formula; space group; system; functional; remark; result; lab value
Bi2PtSr; P4/nmm; -; r2SCAN+rVV10; -; net moment 0.00 μB per atom; -
AlCuPt2; P4/mmm; -; r2SCAN; -; volume 13.8 Å³ per atom; -
(001) orthorhombic perovskite InO3Y surface; -; -; r2SCAN+rVV10; -; surface energy 1.61 J/m²; -
Co7Ge; Pmm2; -; r2SCAN; -; "density 9.15 g/cm³; energy above competing phases 54 meV/atom; cohesive energy 4.59 eV/atom; states at Fermi level 0.66 per eV per atom"; -
AgP8S32Sn8Tl7; P1; -; HSEsol; -; volume 24.4 Å³ per atom; -
(010) O3Rb surface; P21; -; r2SCAN; may be polar; surface energy 0.26 J/m²; -
α″-Cd3As2; P42/nmc; -; r2SCAN+rVV10; -; "density 6.33 g/cm³; energy above competing phases -34 meV/atom; cohesive energy 2.17 eV/atom; states at Fermi level 0.00 per eV per atom"; density 6.25 g/cm³ (D5_9)
(110) stannite-type CuInS4Zn2 surface; -; -; HSE06, as a correction to r2SCAN+rVV10; -; "ionisation energy by HSE06 at the most stable face 6.13 eV; electron affinity by HSE06 3.93 eV"; -
CuRhZr2; Fm-3m; -; r2SCAN; -; bulk modulus 150 GPa; -
Ca3Al2O6; I4/mmm; -; r2SCAN; -; energy of formation -3.25 eV per atom; Ca3Al2O6 (Pa-3): formation enthalpy -3600 kJ/mol, or -3.392 eV/atom (298 K)
N3Sr2V; C2/c; point defect Va_N (q = 0); r2SCAN; -; change of the net moment by a vacancy 1 μB; -
Ir2O6Sc; P-31m; -; r2SCAN; -; bulk modulus 186 GPa; -
Er3Pd8Sb4; Fm-3m; (100) surface; r2SCAN; -; surface energy 1.08 J/m²; -
Cs2Gd2Sb2Se9; C2/m; -; r2SCAN+rVV10; -; net moment 0.00 μB per atom; -
dreyerite (BiO4V); -; -; r2SCAN+rVV10, without spin-orbit coupling, averaged at 300 K, over all directions; -; mean hole mass 0.84 mₑ; -
wurtz-stannite Ag2CdGeS4; -; -; DD-RSH-CAM; -; theoretical band gap by DD-RSH-CAM 2.38 eV; Ag2CdGeS4 (Pna21): band gap 2.32 eV (UV/vis/NIR diffuse reflectance)
Be3Se4Zn; P-43m; -; r2SCAN+rVV10; -; net moment 0.00 μB per atom; -
F5K2Mo; C2/c; -; r2SCAN+U; -; volume 17.6 Å³ per atom; -
Sr2NiRh; Amm2; -; r2SCAN; -; volume 26.5 Å³ per atom; -
NaGa(SeO4)2; C2/m; -; r2SCAN+rVV10; -; energy of formation -1.24 eV per atom; -
As4Hg3Sb2; C2/c; -; r2SCAN+rVV10; -; theoretical band gap 0.00 eV; -
NO6Ta3; Cm; -; r2SCAN+rVV10; -; "density 7.93 g/cm³; energy above competing phases 34 meV/atom; cohesive energy 7.52 eV/atom"; -
Co3Ge2Mn; P-3m1; -; r2SCAN; -; "elongation of the equilibrium shape 1; flatness of the equilibrium shape 1.26; mean surface energy of the equilibrium shape 1.526 J/m²; formation energy of a 5 nm particle -0.017 eV per atom; sphericity of the equilibrium shape 0.91"; -
(0001) alpha-CTa2 surface; P-3m1; sites: 1; RPA, on RPBE's structures; -; adsorption energy of H in the RPA -1.26 eV; -